crystal	space group	case	method	remark	result	experimental value
cubic VCo3S4	P-43m	keeping the VCo3Se4 lattice	PET-OMat-S (machine-learned potential)	without LO-TO splitting	highest-frequency Γ mode without LO–TO splitting 441 cm^-1	-
MgCdSTe	R3m	+1% biaxial strain in the (0001) plane	PBEsol	-	mean atomic volume 28.7 Å³/atom	-
NbInSn	Cmcm	-	BEEF-vdW	-	mean atomic volume 21.4 Å³/atom	-
wurtzite ZnO	P63mc	+1.6% biaxial strain in the (10-10) plane, other dimensions held	PBEsol	-	strain-induced change in total energy 4.371 meV per atom; mean biaxial stress (tension positive) 4.831 GPa	-
La2C	P-3m1	-	r2SCAN+D3(BJ)-ATM	-	E_form -0.26 eV per atom	-
monoclinic ScAlN2	C2/m	[100] axis strained uniaxially by +1%	B3PW91	-	calculated Eg^dir 3.161 eV	-
trigonal SrBeSbH	P3m1	-	PBEsol	-	bulk modulus B 53 GPa	-
hexagonal LaGaO3	P63/mmc	-	LDA	-	mean atomic volume 13.8 Å³/atom	LaGaO3 (Pnma): volume 11.78 Å³/atom (diffraction)
orthorhombic MgGa2SnN4	Pmm2	-	HSE12	-	calculated Eg^dir 2.085 eV	-
monoclinic In2AlP2As	Cm	at p = 2 GPa	optB86b-vdW	-	calculated Eg^dir 0.914 eV	-
tetragonal Al4P3As	P-4m2	-1% equibiaxial strain in (001)	LDA (VWN)	-	calculated Eg^dir 1.396 eV	-
cubic HfPdCuSn	F-43m	-	LDA	-	E_form -0.47 eV per atom	-